Computed values

Cs₃VMo₂(SO₄)₆ in P1̄ by r²SCAN+U -> bulk modulus 28 GPa
Ba₂Mg₁₄Pt₈Cu₂₁ in R3̄m by DFT-r2SCAN -> volume 16.2 Å³/atom
RaAgAuGeS4 in C2 by DFT-r2SCAN -> calculated band gap 1.21 eV
scandium monoselenide in P6₃/mmc by DFT-r2SCAN -> bulk modulus 87 GPa
La6TaN8 in Fm-3m by DFT-r2SCAN -> formation energy -1.37 eV/atom
Th₂SnO₅ in P4/nmm by DFT-r2SCAN -> mean surface energy of the equilibrium shape 0.28 J/m², share of the equilibrium shape on its main form of face 73 %, flatness of the equilibrium shape 7.78, elongation of the equilibrium shape 1, sphericity of the equilibrium shape 0.51, formation energy of a 5 nm particle -3.399 eV per atom
Pd₈AuZn₂ in C2/m, (010)-oriented surface by DFT-r2SCAN -> surface energy 1.61 J/m2
Mg2SnGeP4 in I-4 by DFT-HSE06 -> net magnetic moment 0.00 μB/atom
Ac₆AsS₅ in P6₃/mmc by DFT-r2SCAN -> volume 29.3 Å³/atom
Ba₃MgAu₅ in P6₃/mcm by DFT-r2SCAN -> formation energy -0.68 eV/atom
Ta₄NbWRe₄ in I4/mmm, (107)-oriented surface by DFT-r2SCAN -> surface energy 3.66 J/m2
LiAg₂₃RuSb₇O₃₂ in C2 by DFT-r2SCAN (remark: the magnetic order is undecided) -> largest atomic moment 1.45 μB, magnetisation 0.04 T, lead of parallel spins over the best other order 0.0 meV per magnetic atom
Ga14TcSiN16 in Cm by DFT-r2SCAN -> shear modulus 104 GPa, Young's modulus 265 GPa
WMn2B4 in Immm by DFT-r2SCAN -> bulk modulus 274 GPa
ScNi₃Cu₂ in P2₁3, (110)-oriented surface by DFT-r2SCAN -> surface energy 1.98 J/m2
KCoP₂O₇ in P2₁/c by r²SCAN+U -> formation energy -2.24 eV/atom
Ti₉C₄O₂ in P3̄c1 by DFT-r2SCAN (remark: the magnetic order is undecided) -> net magnetic moment 0.05 μB/atom
Hg₂Ti₄N₃ in P3̄m1 by DFT-r2SCAN -> density 9.16 g/cm³, cohesive energy 5.12 eV/atom, states at Fermi level 0.526 per eV per atom
Gd₅Si₃ in P6₃/mcm by DFT-r2SCAN -> volume 25.6 Å³/atom; vs observed: volume 25.19 Å³/atom (diffraction)
NdYGe2 in Pmn21 by DFT-r2SCAN -> formation energy -0.96 eV/atom
Rh₆GeAs₃ in P6̄m2 by DFT-PBEsol -> shear modulus 63 GPa, Young's modulus 169 GPa
Ag2Hg2In in P-3m1 by DFT-r2SCAN -> shear modulus 5 GPa, Young's modulus 14 GPa
Lu3SnNb3WO16 in P2 by DFT-r2SCAN -> net magnetic moment 0.00 μB/atom
NaMgZnBeScSe₅ in R3m by DFT-r2SCAN -> net magnetic moment 0.00 μB/atom